Computed values

| Compound | Symmetry | Case | Method | Remark | Calculated Eg [eV] | measured |
|---|---|---|---|---|---|---|
| TiZr2SiO8 | Cmm2 | - | PBE+U | - | 2.35 | - |
| ordered PtGe0.125Si0.875 | Pm | - | WC | - | 0.00 | - |
| As2Te2S | R3m | - | HSE06@PBE | - | 0.50 | - |
| HfSn3O8 | C2/m | +1.6% biaxial strain in the (001) plane | HSE06@PBE | - | 3.55 | - |
| WMoSe2Te2 | P3m1 | -1% biaxial strain in the (0001) plane | PW91 | - | 0.57 | - |
| BAl2NP2 | P3m1 | - | PBE0 | doubtful: the step to a band edge, which was taken from another method's bands, may not hold here | 1.36 | - |
| Cs2GeBrI5 | I4mm | - | HSEsol | doubtful: the step to a band edge, which was taken from another method's bands, may not hold here | 0.00 | - |
| NiAs-type BaO | P63/mmc | +1% biaxial strain in the (0001) plane | DFT (PBE) | - | 2.48 | unstrained BaO (cubic, Fm-3m): band gap = 3.8 eV (300 K) |
| Ti3VC2N2 | R-3m | - | DFT (r2SCAN) | - | 0.00 | - |
| TaNbO5 | I4mm | - | DFT (PBE) | - | 1.32 | - |
| ordered GeS0.25Se0.75 | Pm | biaxially strained by +1% in the (001) plane | GW (G0W0 from PBE) | - | 1.28 | GeS0.25Se0.75 (alloy, Pnma): band gap = 1.27 eV (nanostructure, diffuse reflectance) |
| TaTi3Si2Ge2 | Pmmm | +4.5% axial strain in the [010] direction | optB88-vdW | - | 0.00 | - |